Q: What does PBEsol give for the In2Al3As4Sb (11-20) surface [R3m] (8.4 Å thick film)?
A: The VBM depth below vacuum is 5.13 eV.

Q: What does LDA give for the InGaAlN3 (001) surface [P21] (4.9 Å thick film)?
A: The VBM depth below vacuum is 6.07 eV.

Task: estimate the PBEsol result for the (010) surface of LaYSc2O6 [Cm] (6.8 Å film).
Answer: VBM depth below vacuum 4.42 eV

Task: estimate the HSE06@PBE result for the (11-20) surface of BaCO3 [R3m] (10.8 Å film).
Answer: VBM depth below vacuum 6.54 eV

Task: estimate the LDA result for an isolated sheet of WMoS2Se2 [Pm] (layer number N = 1).
Answer: VBM depth below vacuum 5.74 eV

Task: estimate the PW91 result for the (100) surface of zirconia (ZrO2) [P42/nmc] (7.2 Å thick film).
Answer: VBM depth below vacuum 5.82 eV

Task: estimate the PBE result for the (10-11) surface of scandium oxide (Sc2O3) [R-3c] (4.4 Å thick film).
Answer: VBM depth below vacuum 5.01 eV

Task: estimate the r²SCAN result for the cuprite cuprous oxide (111) surface (12.1 Å thick film).
Answer: VBM depth below vacuum 4.79 eV
In the lab, the (111) surface of Cu2O (Pn-3m) shows an ionisation energy of 5.78 eV ((111) face, 90 K, 6 eV laser photoemission).

Task: estimate the HSE06 result for the (11-20) surface of B2NP [R3m] (10.2 Å film) (remark: doubtful: the step to a band edge, which was taken from another method's bands, may not hold here).
Answer: VBM depth below vacuum 5.19 eV

Task: estimate the PBE result for the Ga3As2Sb (11-20) surface [P3m1] (6.3 Å thick film).
Answer: VBM depth below vacuum 4.89 eV

Q: What does HSE06 give for the zinc-blende aluminum arsenide (110) surface (8.0 Å thick film)?
A: The VBM depth below vacuum is 5.86 eV.
When AlAs (F-43m) is measured, the ionisation energy is 6 eV.

Q: What does WC give for the (010) surface of pentalithium aluminate (Li5AlO4) [Pmmn] (12.8 Å thick film)?
A: The VBM depth below vacuum is 4.77 eV.